Calculated properties

At the AM05 level, KLaZrTiO6 [No. 82] shows a heat of formation of -3.26 eV atom⁻¹.
At the DFT (LDA) level, the TiReFeCo(110) surface [No. 99] (4.2 Å film) shows a surface energy γ of 2.65 J/m^2.
When Nb (Im-3m) is measured, the volume is 18.07 Å³/atom (diffraction). At the EAM (force field) level, Nb [Im-3m] shows a volume of 18.1 A^3/atom.
According to DFT (PBEsol), Sr4Bi3 [No. 220] (remark: doubtful) has a density of states within about 0.4 eV of the Fermi energy of 0.534 states/eV per atom.
At the PET-OMAD-S (machine-learned potential) level, ScAl4GaN6 [No. 8] shows a polycrystalline shear wave velocity of 6.011 km/s and a θD from elastic constants of 951.3 K.
Experimentally, Fe (Im-3m) has an ordered moment of 2.22 μB (bcc, for Fe, polarised neutron diffraction). According to r2SCAN+rVV10, bcc Fe [No. 229] has a density of states within about 0.4 eV of the Fermi energy of 0.716 states/eV per atom, a DOS spin polarization near EF of -56.51 % and a largest on-site spin moment of 2.665 μ_B.
When bulk ZnS (zincblende, F-43m) is measured, the band gap is 3.8 eV (direct). At the HSE06+D4 level, the 15R-ZnS(11-20) surface (7.6 Å film) shows a calculated minimum direct band gap of 3.848 eV.
When NaBr (Fm-3m) is measured, the bulk modulus is 19.47 GPa (NaCl structure, ultrasonic). At the DFT (PBE) level, rocksalt NaBr shows a bulk modulus B0 of 20 GPa.
According to r2SCAN+SOC, the (10-10) surface plane of moncheite (PtTe2) (3.5 Å film) has an EA of 4.27 eV.
At the DFT (r2SCAN) level, the (100) surface of InAl2P3 [Imm2] (5.9 Å film) shows a calculated Eg of 0.87 eV.
According to PET-OMAD-S+D3(BJ) (machine-learned potential), ordered In0.75Ga0.25As [No. 156] (remark: doubtful: the cell and its end members may not have kept one structure) has an alloy formation enthalpy from the P63mc parent compounds InAs and GaAs of 20.65 meV/atom.
According to PBE+D4, a neutral F interstitial defect in Li6ZnCl8 [No. 225] (30-atom cell) has a net spin magnetic moment per cell of 1 μ_B and a largest on-site spin moment of 0.511 μ_B.
At the r2SCAN+D3(BJ) level, an atomically thin sheet of ZnTiAs2S8 [No. 5] (1 layer) shows a cleavage energy of 0.28 J/m^2.
According to DFT (LDA), the (11-20) surface of CoRu [R-3m] (7.7 Å film) has a calculated Eg of 0.00 eV.
Measurements on Lu (P63/mmc) find a work function of 3.14 eV (thermionic). According to WC, the hcp Lu(11-20) surface (10.4 Å film) has a vacuum work function of 2.43 eV.
Experimentally, GaSe (phase not stated) has an ionisation energy of 5.4 eV. According to PBE+D3(BJ), a sheet of delta-GaSe [P63mc] (2 layers) has a valence band maximum below the vacuum level of 5.49 eV.
At the EAM (force field) level, Ni3Al4 [No. 12] shows a volume of 13.9 A^3/atom.
In the lab, GaN (F-43m) shows a band gap of 3.3 eV (zincblende, 0 K). At the PBE+D3(BJ) level, cubic GaN shows a calculated Eg of 1.74 eV.
In the lab, bulk NaI (Fm-3m) shows a band gap of 5.86 eV. According to HSEsol, the NaI(110) surface [No. 225] (9.0 Å film) has a calculated Eg of 4.25 eV.
At the DFT (PBE) level, a substitutional B impurity in a sheet of C (under +3.2% of biaxial strain in its plane, 1 in 32) (remark: doubtful: it includes the strain energy of another functional's geometry) shows a substitution energy E_sub of 0.64 eV.
At the rSCAN level, a substitutional Nb impurity at the Zr site (site 2 of 2) in ordered Zr0.5Ti0.5Si [No. 26] (12.5% Nb) shows a density of states within about 0.4 eV of the Fermi energy of 0.355 states/eV per atom.
At the DFT (PBEsol) level, VTiTaC3 [No. 107] shows a heat of formation of -0.70 eV atom⁻¹.
At the DFT (PBE) level, a (001) film of SnO2 (about 8 Å thick) shows a calculated Eg of 0.48 eV.
According to DFT (PBEsol), the VW2CN2(010) surface [No. 38] (5.7 Å film) has a vacuum work function of 4.51 eV.